Computed values

GGA-PBEsol gives Mn4FeAl2O [P-3m1, no. 164] a computed band gap of 0.00 eV.

HSEsol gives AuSeO3 [P2_1/m, no. 11] a computed band gap of 0.00 eV.

MS-B86bl gives BaP2O4H4 [Ccce, no. 68] (+1% uniaxial strain along [001], other dimensions held) a computed band gap of 5.68 eV.

r²SCAN gives Y2NiCu [P2_1/m, no. 11] a computed band gap of 0.00 eV.

AM05 gives YAgGa [C2/m, no. 12] a computed band gap of 0.00 eV.

HSE06@PBE predicts that Tl3AsS3 [R3m, no. 160] has a computed band gap of 1.28 eV.

HSE predicts that Mo2Ru3Ni3 [P-6m2, no. 187] has a computed band gap of 0.00 eV.

r²SCAN0+SOC gives lithium hexafluorotantalate [P4_2/mcm, no. 132] a computed band gap of 9.26 eV.

optB86b-vdW predicts that L12 AuCu3 (+3.6% shear strain between [001] and [110]) has a computed band gap of 0.00 eV. Experimentally, unstrained AuCu3 (Pm-3m) has a band gap of 0 eV (a metal, no gap).

HSE gives LaAu2GeSb [P4/nmm] a computed band gap of 0.00 eV.

vdW-DF2 gives Ta2Co2GeSi [Pmc21] a computed band gap of 0.00 eV.

HSE gives SnAs4Se7 [P-3m1, no. 164] a computed band gap of 0.49 eV.

GGA-PBEsol predicts that Cs4SnO4 [C2/m, no. 12] has a computed band gap of 1.43 eV.

r²SCAN+rVV10 predicts that NbCoSe2 [P-4m2] has a computed band gap of 0.00 eV.

GW (G0W0@r²SCAN) gives zinc sulfide [P3m1, no. 156] (remark: doubtful: the k-mesh, or the interpolation on it, may be too coarse) a computed band gap of 3.54 eV. When ZnS (zincblende, F-43m) is measured, the band gap is 3.66 eV (300 K).

HSE predicts that Ag4WO5 [I4/m, no. 87] (+2% biaxial strain in the (001) plane) has a computed band gap of 1.00 eV.

HSE gives Ir3Cu7 [Cm, no. 8] a computed band gap of 0.00 eV.

HSEsol gives W3VS6Se2 [P3m1, no. 156] a computed band gap of 0.00 eV.

HISS gives C5H10N10S2 [P-1, no. 2] a computed band gap of 2.55 eV.

LDA predicts that silicon carbide [P3m1, no. 156] has a computed band gap of 1.69 eV. As measured, SiC (hexagonal, P63mc) has a band gap of 2.86 eV (single crystal).

BEEF-vdW gives TaPt2S4Te2 [C2/m, no. 12] a computed band gap of 0.00 eV.

ωB97X gives Cu2BiScSe4 [Amm2, no. 38] a computed band gap of 5.18 eV.

HSE predicts that ZrSSe [P6_3mc, no. 186] (on the lattice of SnSSe) has a computed band gap of 1.46 eV. When unstrained ZrSSe (alloy, P-3m1) is measured, the band gap is 1.32 eV (optical absorption).

LDA predicts that Ca2Ni2O5 [P4/mmm, no. 123] has a computed band gap of 0.00 eV.